DFT results

Compound & Space group & System & Method & Remark & Result & observed \\
\hline
monoclinic Ga8 S2 Se3 Te3 & No. 8 & under uniaxial strain of +4.5% in the [010] direction, other dimensions fixed & PBE+D3 & - & calculated E_g^dir 0.285 eV & - \\
tetragonal ruthenium monosilicide & No. 129 & - & PBE & - & calculated band-gap energy 0.00 eV & RuSi (P213): band gap 0.31 eV (activated resistivity) \\
trigonal lithium aluminum disulfide & No. 156 & - & MACE-MPA-0 (machine-learned potential) & - & formation energy per atom -1.14 eV atom⁻¹ & - \\
Mo1 O6 W1 & - & isolated sheet & PBE & - & formation energy per atom -2.01 eV atom⁻¹ & - \\
orthorhombic tantalum nickel sulfide & No. 63 & -0.5% biaxial strain parallel to (010) & LDA & - & average volume per atom 17.8 A^3/atom & - \\
cubic magnesium telluride & No. 216 & - & PBE & - & effective mass of electrons 0.17 mₑ & - \\
trigonal C3 Nb1 Ta1 W1 & No. 156 & - & r2SCAN & - & average volume per atom 10.9 A^3/atom & - \\
TaNbO4 & P21/c & - & PBE & - & formation energy per atom -2.58 eV atom⁻¹ & - \\
tetragonal Cd1 In1 S4 Sb1 & No. 82 & - & revPBE & doubtful: it includes the strain energy of another functional's geometry & formation energy per atom -0.30 eV atom⁻¹ & - \\
4H-zinc monosulfide & No. 186 & initialized in the P63mc phase & PBEsol & - & average volume per atom 19.2 A^3/atom & volume 19.81 Å³/atom (4-layer polytype, diffraction) \\
rhombohedral Co1 Pd1 & No. 166 & -1.5% [0001] uniaxial strain & PBEsol & - & density of states within about 0.2 eV of the Fermi energy 1.081 states/eV per atom; mean Fermi speed 3.553 10⁵ m/s; spin polarisation of the electronic states near the Fermi level -74.21 %; maximum spin magnetic moment on a single atom 1.901 μ_B; strain energy 3.207 meV/atom; uniaxial stress (tension positive) -5.222 GPa & unstrained Co1 Pd1 (alloy, Fm-3m): ordered moment 2 μB (for Co, neutron diffuse scattering) \\
monoclinic Ge1 O7 Sc2 Si1 & No. 8 & - & PBE & doubtful: it includes the strain energy of another functional's geometry & formation energy per atom -2.79 eV atom⁻¹ & - \\